Computed values

3R-tantalum disulfide (R3m) was studied in PBE+D3(BJ), where its E_f equals -1.2 eV atom⁻¹. In experiments on TaS2 (hexagonal), the formation enthalpy is -354 kJ/mol (298 K).
Within PBE, SnGe (Fmmm) is found to have an E_f of 0.1 eV atom⁻¹.
SnSO4 (stannous sulfate) (Pnma) was studied in LDA (remark: doubtful: it includes the strain energy of another functional's geometry), where its E_f equals -1.7 eV atom⁻¹. When it is measured, the formation enthalpy is -1.53 eV/atom.
NbS2 (niobium disulfide) (P63/mmc) was studied in PBE+D3(BJ), where its E_f equals -1.2 eV atom⁻¹. In the lab, NbS2 (phase not stated) shows a formation enthalpy of -356 kJ/mol (298.15 K).
Within SevenNet-l3i5 (machine-learned potential), CdZnSeTe (R3m) is found to have an E_f of -0.6 eV atom⁻¹.
Within PBE+D3(BJ), BiSbSTe2 (R3m) is found to have an E_f of -0.3 eV atom⁻¹.
Within r²SCAN, V2CAs MAX phase is found to have an E_f of -0.7 eV atom⁻¹.
Pb2SnGeS4 (Pm) was studied in SevenNet-0 (machine-learned potential) (remark: doubtful: it includes the strain energy of another functional's geometry), where its E_f equals -0.4 eV atom⁻¹.
Within PW91, BaSrO2 (P4/mmm) (remark: doubtful: it includes the strain energy of another functional's geometry) is found to have an E_f of -2.6 eV atom⁻¹.
Na2Li2B2O5 (P1) was studied in r²SCAN (remark: doubtful: it includes the strain energy of another functional's geometry), where its E_f equals -2.3 eV atom⁻¹.
HgZn3S4 (P3m1) was studied in PET-OMAD-S (machine-learned potential), where its E_f equals -0.6 eV atom⁻¹.
rhombohedral indium monoselenide was studied in PBE+D3 (remark: doubtful: it includes the strain energy of another functional's geometry), where its E_f equals -0.5 eV atom⁻¹. Measurements on InSe (R3m) find a formation enthalpy of -118 kJ/mol (rhombohedral, 298 K).
Within rSCAN, GaAlNP (P3m1) (remark: doubtful: it includes the strain energy of another functional's geometry) is found to have an E_f of -0.5 eV atom⁻¹.
SnPt2S2Se4 (C2) was studied in r²SCAN+D3(BJ), where its E_f equals -0.5 eV atom⁻¹.
HfZrBr3Cl5 (P1) was studied in r²SCAN (remark: doubtful: it includes the strain energy of another functional's geometry), where its E_f equals -2.0 eV atom⁻¹.
Within PBE+D3(BJ), VSnS2Se2 (Pm) is found to have an E_f of -0.5 eV atom⁻¹.
PbSnSSe (Pmm2) was studied in PET-OMat-S (machine-learned potential), where its E_f equals -0.5 eV atom⁻¹.
A 2D form of Mo2SeS3 was studied in LDA, where its E_f equals -1.0 eV atom⁻¹.
Ta2W2Se7Te (Cm) was studied in LDA, where its E_f equals -0.6 eV atom⁻¹.
Al4As3P (P-43m) was studied in PBE, where its E_f equals -0.5 eV atom⁻¹.
TaWN2 (P3m1) was studied in PBEsol, where its E_f equals -0.5 eV atom⁻¹.
Within r²SCAN, YIr2Si2 (I4/mmm) is found to have an E_f of -1.2 eV atom⁻¹.
InGa2Al3Sb6 (C2) was studied in PBE, where its E_f equals -0.2 eV atom⁻¹.
Within PET-OMat-S (machine-learned potential), A15 Nb3Pb is found to have an E_f of 0.1 eV atom⁻¹. When Nb3Pb (Pm-3n) is measured, the formation enthalpy is -41.6 kJ/mol (high-temperature direct synthesis calorimetry).
Zn2HfGeO6 (R3) was studied in PBE (remark: doubtful: it includes the strain energy of another functional's geometry), where its E_f equals -2.0 eV atom⁻¹.
Within PBE, Cd3SSeTe (P3m1) (remark: doubtful: it includes the strain energy of another functional's geometry) is found to have an E_f of -0.5 eV atom⁻¹.
Within MACE-MPA-0 (machine-learned potential), high-temperature tetragonal niobium oxyphosphate is found to have an E_f of -2.6 eV atom⁻¹.
Within MACE-MPA-0 (machine-learned potential), TaNbAs4 (Cm) is found to have an E_f of -0.5 eV atom⁻¹.
Within PBE, CdSnO3 (cadmium metastannate) (C2/m) is found to have an E_f of -1.4 eV atom⁻¹.
Within r²SCAN, WMoTe4 (P-6m2) (remark: doubtful: it includes the strain energy of another functional's geometry) is found to have an E_f of -0.2 eV atom⁻¹.
Within PET-MAD-S 1.6 (machine-learned potential), antifluorite lithium selenide is found to have an E_f of -1.4 eV atom⁻¹. When it is measured, the formation enthalpy is -425.9 kJ/mol, or -1.471 eV/atom (298.15 K, bomb calorimetry).
Ta2PdS6 (C2/m) was studied in WC (remark: doubtful: it includes the strain energy of another functional's geometry), where its E_f equals -1.0 eV atom⁻¹.